1. NaH (F-43m): r2SCAN meta-GGA (remark: without LO-TO splitting) top zone-centre optical mode 627 cm^-1; vs experimental value: NaH (Fm-3m): highest zone-centre phonon 500.3 cm⁻¹ (powder, zone-centre TO phonon)